First-principles data

## ordered Ga0.8Al0.2P (space group R3m, no. 160)
rMS-RPBEl results
hole effective mass mh* harmonically averaged over directions: 0.254 m0

## Zr4N4At3Br (space group Fmm2, no. 42)
rVV10 results
calculated energy gap: 0.88 eV

## VSe (space group P63/mmc)
BLYP results
remark: not the ground state
cell volume per atom: 20.3 Å3/atom
experiment: volume 16.59 Å³/atom (diffraction)

## Sc2S3 (scandium sesquisulfide) (space group C2/c, no. 15)
GGA-PBEsol results
cell volume per atom: 20.5 Å3/atom

## CaFI (space group P4/nmm, no. 129)
GGA-PBEsol results
εs: 8.5

## Ba4PBiO (space group I4mm, no. 107), +1.5% shear strain between [100] and [001]
SevenNet-l3i5+D3(BJ) (machine-learned potential) results
softest optical mode frequency at q = 0 (negative if unstable): 32.83 cm-1

## Si6GeC5 (space group P31m, no. 157), +3% shear strain between [1-100] and [0001]
B1WC results
calculated energy gap: 2.30 eV

## GaP (gallium(III) phosphide) (space group P42/mnm, no. 136)
SevenNet-l3i5 (machine-learned potential) results
cell volume per atom: 22.1 Å3/atom
experiment: GaP (F-43m): volume 20.24 Å³/atom (diffraction)

## WSeTe (space group C2/m), -3% biaxial strain in the (100) plane
rVV10 results
remark: without LO-TO splitting
ω_max(Γ): 279 cm-1

## Ti2CSi MAX phase, +1.5% biaxial strain in the (0001) plane
optB86b-vdW results
cell volume per atom: 13.1 Å3/atom

## Fr4AuBr3 (space group Cmmm, no. 65)
optB88-vdW results
cell volume per atom: 49.7 Å3/atom

## Cd4SnSe3Te2 (space group R3m, no. 160)
PET-OMAD-S (machine-learned potential) results
ΔEf: -0.38 eV/atom

## NiSnF6 (space group R-3)
PBEsol+DMFT results
long-time d-shell moment in the paramagnet (maximum over sites): 1.931 μB
maximum equal-time d-shell moment: 1.948 μB

## CoIn4 (space group Pm-3m)
GGA-PBEsol results
Hill-averaged Poisson ratio: 0.339
polycrystalline P-wave velocity: 3.644 km s⁻¹
transverse sound velocity vt of the polycrystalline aggregate: 1.798 km s⁻¹
elastic-constant Debye temperature TD: 209.1 K

## hexagonal gadolinium(III) oxide, +3.38% shear strain between [1-100] and [0001]
DD-r2SCANH results
magnetic moment per atom: 2.80 μB/atom

## GaIn4As3P2 (space group R3m, no. 160)
r2SCAN meta-GGA results
ΔEf: -0.37 eV/atom

## FeNiP (space group P-62m, no. 189)
MS0 results
near-Fermi-level density of states (DOS, window half-width ≈ 0.2 eV): 0.403 states/eV per atom
spin polarization near the Fermi level: 14.46 %
maximum local spin moment: 1.864 μB

## Zr2TiZn (space group P42/mmc, no. 131)
r2SCAN meta-GGA results
ΔEf: -0.08 eV/atom

## LaCo2BGe (space group I4mm, no. 107)
DFT-LDA results
near-Fermi-level density of states (DOS, window half-width ≈ 0.2 eV): 0.553 states/eV per atom

## ZrTiSi (space group I4/mmm, no. 139), -1.2% biaxial strain in the (001) plane
HSE06 hybrid DFT results
near-Fermi-level density of states (DOS, window half-width ≈ 0.2 eV): 0.720 states/eV per atom
E(ε) − E(0): 4.608 meV/atom
mean in-plane stress σ∥ (positive = tensile): -3.559 GPa

## Sc2ZnGa (space group Fm-3m, no. 225)
GGA-PBEsol results
dimensionless electron–phonon coupling λel-ph: 0.186
electron mean free path λ (300 K): 7.055 nm

## NaSc2BiO6 (space group R3, no. 146)
HSE06 hybrid DFT results
calculated minimum direct band gap: 3.307 eV

## V2MoCr (space group Cmmm, no. 65)
vdW-DF-C09 results
near-Fermi-level density of states (DOS, window half-width ≈ 0.4 eV): 0.869 states/eV per atom

## Cu2CdSiS2Se2 (space group Fmm2), at 0.5 GPa
HSE06 hybrid DFT results
largest Cd–ligand distance in the first coordination shell: 2.627 Å
relative change in volume ΔV/V0: -0.731 %

## HgCN2 (mercury(II) cyanamide) (space group R-3m, no. 166)
GGA-PBEsol results
remark: doubtful
direction-averaged optical dielectric constant: 6.971
long-wavelength refractive index n∞ averaged over polarisation directions: 2.640

## SnSi4Ge2C3 (space group Cm)
r2SCAN+SOC results
near-Fermi-level density of states (DOS, window half-width ≈ 0.4 eV): 0.072 states/eV per atom
mixing enthalpy with respect to Imm2 SnSi4Ge5 and Imm2 SnSi4C5: 310.6 meV/atom

## Li2SiS3 (space group Cmc21)
GGA-PBEsol results
calculated energy gap: 2.92 eV

## NbSnSSe3 (space group P3m1, no. 156)
HSE06 hybrid DFT results
calculated energy gap: 0.00 eV

## BaSr3O4 (space group Pm-3m)
r2SCAN meta-GGA results
direction-averaged optical dielectric constant: 3.621
long-wavelength refractive index n∞ averaged over polarisation directions: 1.903
birefringence n∥ − n⊥ relative to the optic axis: 0.000

## Ba2Cu2MnO2Se2 (space group I4/mmm)
GGA-PBEsol results
calculated energy gap: 0.00 eV

## V4PdSi5 (space group P4/mmm, no. 123)
r2SCAN meta-GGA results
density ρ: 5.737 g/cm3
average distance from each atom to its closest neighbor: 2.555 Å
lattice constant a: 3.123 Å
c-axis lattice parameter: 13.37 Å
average distance from the V site to its 8 nearest neighbors: 2.550 Å

## Ti2VMoN4 (space group P-6m2, no. 187)
PET-OMAD-S (machine-learned potential) results
ΔEf: -1.37 eV/atom